First-principles data

| formula | space group | system | functional | remark | calculated band-gap energy [eV] | observed |
|---|---|---|---|---|---|---|
| tetragonal Ca₂ZrTiO₆ | #99 | - | GW (G0W0 from PBE) | - | 4.96 | - |
| hexagonal Sc₃V₃N₈ | #174 | - | r2SCAN | - | 0.79 | - |
| trigonal ordered In₀.₅Ga₀.₅S | #164 | (0001) plane strained biaxially by +1.5%, remaining dimensions unchanged | HSE06@PBE | - | 1.52 | - |
| ScGa2AlO6 | R3 | -3% biaxial strain in the (0001) plane | GW (G0W0 from PBE) | - | 6.66 | - |
| InGaSSe | - | 2D slab, uniaxial strain of +4.8% in the sheet plane, transverse to the shortest primitive vector | PBEsol+D3(BJ) | - | 1.11 | - |
| tetragonal ordered CoGa₀.₅Al₀.₅ | #123 | +3% [110] uniaxial strain | LDA | - | 0.00 | - |
| rhombohedral SrMgSe₂ | #166 | (0001) biaxial strain, ε = -2.25% | HSE06@PBE | - | 3.20 | - |
| trigonal ZrTaTe₄ | #164 | +0.75% [112̄0] uniaxial strain | rev-vdW-DF2 | - | 0.00 | - |
| Li2MnF6 | P42/mnm | -0.8% biaxial strain in the (001) plane | RPBE | - | 2.43 | - |
| hexagonal TiCu | #187 | pressure: 10 GPa | revPBE | - | 0.00 | - |
| ZrHfO4 | P-4m2 | - | HSE06@PBE | - | 6.30 | - |
| orthorhombic Y₂GaSn₂As | #38 | uniaxial [100] strain of -2.4%, laterally clamped | PBE | - | 0.00 | - |
| rhombohedral GeSb₂S₂Te₂ | #160 | - | r2SCAN+rVV10 | doubtful: the gap is so narrow that the bands may be crossed or inverted | 0.13 | - |
| CrFeB4 | P-6m2 | +1% uniaxial strain along [1-100] | LDA | - | 0.00 | - |
| tetragonal CaPbZr₂O₆ | #123 | - | HSE06@PBE | - | 4.27 | - |
| zinc-blende GaP | F-43m | - | PBE0@PBE | - | 2.86 | band gap 2.26 eV (300 K) |
| hexagonal NbW₃S₈ | #187 | -2% [0001] uniaxial strain | RPBE | - | 0.00 | - |
| 1T-SnSe2 | P-3m1 | +1.5% biaxial strain in the (0001) plane | GW (G0W0 from PBE) | - | 0.53 | unstrained SnSe2 (P-3m1): band gap 1.02 eV |
| orthorhombic InAlPBi | #25 | - | PBE | - | 0.00 | - |
| monoclinic Na₅InS₄ | #11 | (010) plane strained biaxially by +1.5%, remaining dimensions unchanged | WC | - | 2.02 | - |
| monoclinic In₂GaAl₃P₆ | #8 | uniaxial [010] strain of +2%, laterally clamped | PBEsol | - | 1.38 | - |
| GaS | - | sheet, +1.5% uniaxial strain in its plane, at right angles to a shortest lattice vector | LDA (VWN) | - | 2.00 | - |
| tetragonal Hf₃TiCN₃ | #107 | - | LDA | - | 0.00 | - |
| Zn4Ga2O7 | P63/mmc | +1.5% uniaxial strain along [11-20] | PBE0@PBE | - | 3.55 | - |
| hexagonal InScO₃ | #194 | - | HSE06 | - | 3.94 | - |
| cubic ordered MgSe₀.₇₅S₀.₂₅ | #221 | applied [001]–[110] shear of +1.2% | PBE0@PBE | - | 3.39 | - |
| tetragonal BaCaW₂O₈ | #82 | same cell size and shape as BaSrW₂O₈ | HSE06@PBE | - | 6.03 | - |
| monoclinic SnSi₅C₆ | #5 | pressure: 10 GPa | PBEsol | - | 1.28 | - |
| orthorhombic ordered Sn₀.₅Si₀.₅O₂ | #65 | - | mBJ | - | 3.60 | - |
| cubic V₂MoRu | #225 | pressure: 4.5 GPa | WC | - | 0.00 | - |
| M-yttrium orthotantalate | #15 | - | LDA | - | 3.92 | optical gap 5.0 eV (single crystal, absorption edge from Tauc plots of polarized transmittance) |
| rhombohedral Ti₂VTa₂C₅ | #166 | (0001) biaxial strain, ε = -0.75% | r2SCAN | - | 0.00 | - |